Computed values

## cadmium ruthenium fluoride (CdRuF6) [R-3]
DFT (PBEsol) results
remark: without LO-TO splitting
highest optical phonon frequency at Γ: 605 cm^-1

## CuPb2P3 [Imm2]
DFT (PBEsol) results
DOS within ~0.2 eV of E_F: 0.176 states/eV per atom
G_VRH: 25.70 GPa
aggregate Young's modulus Y (VRH): 67.97 GPa
ν_H: 0.322
polycrystalline longitudinal elastic wave velocity v_l: 3.867 km s⁻¹
polycrystalline transverse sound velocity: 1.980 km s⁻¹

## cesium cadmium zirconium oxide (Cs2CdZrO4) [I-4]
DFT (r2SCAN) results
volumetric mass density: 5.075 g/cm^3
mean nearest-neighbor separation: 2.272 Å
cell length a: 6.354 Å
lattice parameter c: 8.645 Å
mean nearest-neighbour (NN) distance of cesium for a coordination number of 4: 3.073 Å

## CsNaK2I4 [P2/m]
HISS results
cell volume per atom: 45.9 Å^3/atom

## rubidium nickel bismuth fluoride (RbNiBiF6) [P3]
DFT (r2SCAN) results
remark: doubtful
hole effective mass m_h* harmonically averaged over directions: 8.273 m_e

## In7P2As3Sb2 [R3m], -2.25% strain applied along the [1-100] axis
PET-OMat-S (machine-learned potential) results
cell volume per atom: 30.3 Å^3/atom

## titanium tin oxide (TiSnO4) [I-4m2], (001) plane strained biaxially by +4.5%
DFT-LDA results
calculated lowest direct bandgap: 2.574 eV

## TiCo5 intermetallic [Cmmm]
DFT (r2SCAN) results
remark: doubtful; without LO-TO splitting
highest optical phonon frequency at Γ: 293 cm^-1

## NbWMo2 [Imm2]
DFT (PBEsol) results
bulk modulus B: 266 GPa

## barium scandium titanium oxide (Ba2ScTiO6) [Fm-3m], keeping the Ba2ScSnO6 lattice
DFT (r2SCAN) results
DOS within ~0.2 eV of E_F: 0.677 states/eV per atom

## ZrAu intermetallic [Cmcm], keeping the ZrRh lattice
DFT (r2SCAN) results
calculated band gap: 0.00 eV

## Fr2AsCl5 [I4mm]
DFT (PBEsol) results
lowest ω_opt(Γ) (< 0 if imaginary): 28.96 cm^-1
average high-frequency dielectric constant: 3.001
n_avg (long-wavelength limit, mean over directions): 1.732

## TiAgZnGa intermetallic [P4mm]
hybrid DFT (HSE06) results
calculated band gap: 0.00 eV

## CuHg2GaTe3S [Cm], (001) plane strained biaxially by +2.4%
PET-OMAD-S+D3(BJ) (machine-learned potential) results
remark: without LO-TO splitting
highest optical phonon frequency at Γ: 299 cm^-1

## Cd2Hg2SeTe3 [R3m]
PET-OMAD-S (machine-learned potential) results
bulk modulus B: 42 GPa

## Al5N3As2 [R3m], keeping the Ga5N3As2 lattice
rev-vdW-DF2 results
DOS within ~0.2 eV of E_F: 0.146 states/eV per atom

## vanadium niobium tungsten carbide (VNbWC3) [I4mm], +0.5% strain applied along the [100] axis
r2SCAN+SOC results
DOS within ~0.2 eV of E_F: 0.460 states/eV per atom
total energy per atom referenced to zero strain: 0.369 meV/atom
uniaxial stress (+ tensile, − compressive): 2.336 GPa

## MgAuZn2 intermetallic [I4/mmm]
DFT (PBEsol) results
electrical resistivity at 300 K: 6.6 micro-ohm cm

## WC-type ZrSe
TM results
enthalpy of formation: -1.50 eV per atom

## hafnium rhenium silicide (HfReSi) [P-62m]
DFT (PBEsol) results
enthalpy of formation: -0.82 eV per atom

## GdFClI [R3m]
rVV10 results
remark: doubtful
hole effective mass m_h* harmonically averaged over directions: 0.674 m_e

## Cu2CdGeSeTe3 [Cm], (001) plane strained biaxially by -0.75%
DFT (r2SCAN) results
cell length a: 8.529 Å
b-axis lattice constant: 8.548 Å
lattice parameter c: 7.273 Å
volumetric mass density: 5.939 g/cm^3
mean nearest-neighbor separation: 2.508 Å
minimum distance from Te to its nearest neighbors: 2.559 Å

## RbAuSe2O8 [P-1]
DFT (r2SCAN) results
enthalpy of formation: -0.78 eV per atom

## CdHg3Te4 [Amm2]
BEEF-vdW results
remark: without LO-TO splitting
highest optical phonon frequency at Γ: 128 cm^-1

## HfPb intermetallic [Cmcm]
N12 results
remark: without LO-TO splitting
highest optical phonon frequency at Γ: 154 cm^-1

## HfZrTiTe3S3 [P1]
r2SCAN+D3(BJ) results
enthalpy of formation: -1.35 eV per atom

## chromium sulfide (CrS) [P6_3/mmc]
DFT (r2SCAN) results
remark: not the ground state
enthalpy of formation: -0.84 eV per atom
expt.: CrS (monoclinic, C2/c): formation enthalpy = -155.6 kJ/mol (298 K)

## sodium calcium indium fluoride (NaCaInF6) [P3]
DFT (PBEsol) results
elastic modulus C33: 134.4 GPa
elastic modulus C44: 45.46 GPa
ν_H: 0.291
polycrystalline longitudinal elastic wave velocity v_l: 5.633 km s⁻¹
polycrystalline transverse sound velocity: 3.057 km s⁻¹
Debye temperature derived from elastic moduli: 448.8 K

## gallium phosphide (GaP) [Fm-3m], keeping the InP lattice
SG4 results
DOS within ~0.2 eV of E_F: 0.657 states/eV per atom
mean Fermi speed: 7.513 10⁵ m/s

## Ag5Cu intermetallic [Pmmm]
PET-MAD-S 1.6 (machine-learned potential) results
G_VRH: 33.50 GPa
aggregate Young's modulus Y (VRH): 89.78 GPa
ν_H: 0.340
polycrystalline longitudinal elastic wave velocity v_l: 3.694 km s⁻¹
polycrystalline transverse sound velocity: 1.820 km s⁻¹
Debye temperature derived from elastic moduli: 239.0 K

## gallium scandium oxide (Ga3ScO6) [R-3]
DFT (PBEsol) results
average high-frequency dielectric constant: 4.660
n_avg (long-wavelength limit, mean over directions): 2.159
Δn (n_e − n_o): -0.033

## yttrium sulfide (Y2S3) [P-3m1]
PET-MAD-S 1.6 (machine-learned potential) results
cell volume per atom: 23.6 Å^3/atom
expt.: Y2S3 (P21/m): volume = 23.57 Å³/atom (293 K, diffraction)